Computed values

orthorhombic C1 N2 Nb3 [Pmmn, #59], (001)-plane biaxial strain: -3% / PET-OMAD-S (machine-learned potential) / V/N 10 A^3/atom
orthorhombic As2 Ga1 In2 N1 [Imm2, #44] / GGA-PBE / formation enthalpy 0.0 eV atom⁻¹
orthorhombic Co1 Fe1 Mn1 Pt1 [Pmm2, #25] / RPBE / net spin moment 0.0 Bohr magnetons per atom
rhombohedral C3 Nb2 Ta1 [R32, #155], +1.5% [0001] uniaxial strain / SCAN / N(E) within ~0.2 eV of EF 0.764 states/eV per atom
B20 NiSi [P2₁3, #198] / MACE-MPA-0 (machine-learned potential) / lowest q = 0 optical phonon frequency ν_opt (minus sign if imaginary) 138.1 1/cm
Hf5S6Se4 [Cm], -1% biaxial strain in the (001) plane / SevenNet-0+D3(BJ) (machine-learned potential) / V/N 22 A^3/atom
trigonal Bi1 O6 Sb1 Sr1 [P312, #149], at 20 GPa / GGA-PBEsol / lattice parameter a 5.336 Å / lattice parameter c 4.686 Å / ρ_calc 7.392 g/cm^3 / mean nearest-neighbour distance 2.022 Å / shortest Bi–neighbor distance in the first coordination shell 2.066 Å / largest Bi–ligand distance in the first coordination shell 2.066 Å
orthorhombic Mg7 O8 Zn1 [Cmmm, #65] / GGA-PBEsol / formation enthalpy -2.6 eV atom⁻¹
cubic As1 Cu1 Li2 [Fm3̄m, #225], at the lattice parameters of Li₂NaAs / PW91 (remark: without LO-TO splitting) / highest phonon wavenumber at q = 0 (without LO–TO splitting) 275 1/cm
CuAu-I ordered InGaAs₂ [P4̄m2, #115], +1.6% biaxial strain parallel to (001), zero out-of-plane strain / DFT-LDA / lowest q = 0 optical phonon frequency ν_opt (minus sign if imaginary) 61.30 1/cm
cubic F6 Ni1 Ti1 [Fm3̄m, #225] / PET-OMat-S (machine-learned potential) (remark: without LO-TO splitting) / highest phonon wavenumber at q = 0 (without LO–TO splitting) 666 1/cm
tetragonal Ge1 Si7 [I4̄2m, #121] / GGA-PBE / hole effective mass (harmonic mean over directions) 0.204 m0 / polycrystalline shear modulus in the Voigt-Reuss-Hill approximation 61.10 GPa / Hill-averaged Young's modulus 148.0 GPa / elastic stiffness coefficient c11 147.7 GPa / elastic stiffness coefficient c12 54.14 GPa
Sc3GaP4 [Cm] / vdW-DF-cx (remark: doubtful: it includes the strain energy of another functional's geometry) / formation enthalpy -0.7 eV atom⁻¹
MgHgSe2 [R3m], +0.8% biaxial strain in the (0001) plane / GGA-PBE / V/N 29 A^3/atom
β-Sn₃N₄ / GGA-PBE / V/N 17 A^3/atom
trigonal B1 C2 Nb1 [P3m1, #156] / r²SCAN / calculated Eg 0.0 eV
HfN [P63/mmc], +1.6% uniaxial strain along [0001], other dimensions held / GGA-PBE (remark: doubtful) / average Fermi velocity 6.391 10⁵ m/s
monoclinic Ge1 Hf4 Si3 [P2/m, #10] / GGA-PBEsol / ρ_calc 10.45 g/cm^3 / mean nearest-neighbour distance 2.703 Å / lattice parameter a 4.713 Å / unit cell dimension b 3.872 Å / lattice parameter c 7.602 Å / conventional unit-cell parameter β 93.98 deg
trigonal Al2 C2 Ta1 Zr3 [P3m1, #156], -0.75% [0001] uniaxial strain / GGA-PBE / N(E) within ~0.2 eV of EF 0.364 states/eV per atom / strain energy per atom 0.582 meV/atom / uniaxial stress (+ tensile, − compressive) -1.443 GPa
Ag3In [P-6m2] / DFT-LDA (remark: doubtful) / N(E) within ~0.2 eV of EF 0.284 states/eV per atom / average Fermi velocity 9.466 10⁵ m/s
LiBiO3 [R-3c] / MACE-MPA-0 (machine-learned potential) / elastic stiffness coefficient c44 55.82 GPa
body-centered cubic Nb, at 2 GPa / PET-MAD-S 1.6 (machine-learned potential) / V/N 18 A^3/atom; vs measured: Nb (Im-3m) at ambient pressure: volume = 18.07 Å³/atom (diffraction)
orthorhombic Co3 Ni2 Si10 [Immm, #71] / GFN1-xTB (tight binding) / lowest q = 0 optical phonon frequency ν_opt (minus sign if imaginary) -50.62 1/cm
trigonal Al1 In2 N3 [P3̄m1, #164], at 4 GPa / GGA-PBE (remark: doubtful) / εs 34
Sc3InN4 [R-3m], -2% biaxial strain in the (0001) plane / PET-OMAD-S+D3(BJ) (machine-learned potential) / strain energy per atom 12.85 meV/atom / average in-plane stress (tensile positive) -9.535 GPa
Co3Ni4Sn4 [P3m1] / revTPSS (remark: doubtful: it includes the strain energy of another functional's geometry) / formation enthalpy -0.1 eV atom⁻¹
tetragonal Ge1 Na2 S4 Sr1 [I4̄2m, #121], uniaxial [001] strain of +3%, laterally clamped / r²SCAN+D3(BJ) / calculated minimum direct band gap 2.892 eV; vs measured: unstrained Ge1 Na2 S4 Sr1 (R3c): band gap = 3.8 eV (powder, optical absorption edge)
orthorhombic N5 Ti4 Zr1 [Immm, #71] / AM05 / N(E) within ~0.2 eV of EF 0.390 states/eV per atom
B2 MgY / GGA-PBE / V/N 27 A^3/atom; vs measured: volume = 27.37 Å³/atom (diffraction)
tetragonal Nb1 P1 [I4₁md, #109], (001)-plane biaxial strain: +1% / r²SCAN / lowest q = 0 optical phonon frequency ν_opt (minus sign if imaginary) 177.8 1/cm
wurtzite AlP [P6₃mc, #186] / PET-OMat-S (machine-learned potential) / formation enthalpy -0.6 eV atom⁻¹; vs measured: AlP (F-43m): formation enthalpy = -39.8 kcal/mol, or -0.863 eV/atom (298 K)
Cd4S2TeSe [P1] / SevenNet-0 (machine-learned potential) / V/N 29 A^3/atom